Computed values

## (110)-oriented tetragonal Y3Si2 surface (P4/mbm, No. 127)
r²SCAN results
E_vac − EF: 2.78 eV

## FeCo3Al2 (P4/mmm), (110) surface
PET-MAD, on structures that it relaxed and DFT didn't results
remark: on (110), next to Co and Fe
MLIP activation barrier Ea for dissociation of adsorbed N2 at MLIP-optimized geometries: 0.59 eV
transition-state energy for N2 dissociation (MLIP energies and geometries): -0.316 eV

## Gd(OH)2Cl (P21/m)
r²SCAN results
remark: the magnetic order is undecided
magnetic moment: 1.17 Bohr magnetons per atom

## monoclinic Mg2NbN3 (C2/c, No. 15)
r²SCAN results
dω/dP of the highest-frequency Γ-point mode: 4.05 cm⁻¹ per GPa
−∂ln ω/∂ln V of the highest-frequency phonon at Γ: 0.80
dω/dP of the highest Raman-active mode: 4.05 cm⁻¹ per GPa
minimum Grüneisen parameter of zone-center modes above 50 cm⁻¹: 0.61
bulk modulus under hydrostatic pressure: 157 GPa
highest zone-centre vibrational wavenumber excluding the longitudinal-optical (LO) shift: 795 cm-1

## Li24Nb7MoO32 (Cm)
r²SCAN results
formation energy per atom: -2.57 eV/atom

## tetragonal CdZnSe2 (P-4m2, No. 115)
HSE results
calculated min. direct gap: 1.77 eV
calculated Eg (with SOC): 1.63 eV
calculated density: 5.37 g/cm^3
energy above the lowest-energy combination of other phases: 14 meV atom⁻¹
expt.: CdZnSe2 (alloy, F-43m): band gap 2.1 eV (experimental value quoted from Adachi's 2009 compilation)

## (100)-oriented monoclinic Bi4Sb2S9 surface (P21/m, No. 11), slab: large
r²SCAN results
CO adsorption energy (r2SCAN): -0.10 eV

## rhombohedral NdSc3Zr4O14 (R-3m, No. 166)
HSE results
remark: 4f levels left out
calculated min. direct gap: 3.84 eV

## cubic Mg16TeS15 (I-43m, No. 217)
r2SCANh results
calculated Eg: 4.01 eV

## rhombohedral Fe4Co8Ga3Si (R-3m, No. 166)
r²SCAN results
calculated Eg: 0.00 eV

## (111)-oriented trigonal Ga16MoSi15O48 surface (P312, No. 149)
r²SCAN results
surface energy per unit area: 1.14 J/m^2

## monoclinic SnMo5O8 (P21/c, No. 14)
r2SCAN+U results
remark: the magnetic order is undecided
largest local moment: 1.37 Bohr magnetons
saturation magnetisation μ_0M_s: 0.00 T

## (10-1)-oriented monoclinic Zr2NiGe2 surface (C2/m, No. 12), spin-unpolarized
r²SCAN results
E_vac − EF: 3.95 eV

## (10-12)-oriented trigonal Ca2GdO3 surface (P-3m1, No. 164)
r2SCAN+rVV10 results
surface energy per unit area: 0.94 J/m^2

## rhombohedral Bi2MgTe4 (R-3m, No. 166)
rev-vdW-DF2 results
average volume per atom: 32.5 Å³/atom

## orthorhombic LaYNi10 (Pmmm, No. 47)
r²SCAN results
formation energy per atom: -0.26 eV/atom

## (112)-oriented D022 TaNi3 surface
r²SCAN results
r2SCAN-calculated energy of nondissociative adsorption of CH4: -0.16 eV

## (11-20)-oriented trigonal GaAlN2 surface (P3m1, No. 156)
r²SCAN results
surface energy per unit area: 2.21 J/m^2

## SrSb2S4 (P21/c)
HSE results
calculated min. direct gap: 2.19 eV
calculated Eg (with SOC): 2.05 eV

## rhombohedral Zr2FeNiSb2 (R3m, No. 160)
r²SCAN results
magnetic moment: 0.00 Bohr magnetons per atom

## monoclinic SnHPO4 (P21/c, No. 14)
r2SCAN+rVV10 results
formation energy per atom: -1.91 eV/atom

## (10-11)-oriented hexagonal GdHg2 surface (P6/mmm, No. 191)
r²SCAN results
remark: on (10−11), N next to Gd, H to Gd and Hg
r²SCAN barrier height ΔE‡ for dissociating adsorbed NH3: 1.13 eV
r2SCAN activation energy for NH3 dissociation from the gas phase: 0.03 eV
r2SCAN energy of NH3 fragments coadsorbed on neighboring sites: -0.84 eV
ETS for NH3 dissociation in r2SCAN: 0.032 eV

## tetragonal ReTe2Cl4 (I-4, No. 82)
r2SCAN+rVV10 results
magnetic moment: 0.00 Bohr magnetons per atom

## monoclinic ScTi5N4 (C2/m, No. 12), V_N[0], in the nitrogen-rich limit
r²SCAN results
formation enthalpy: 4.28 eV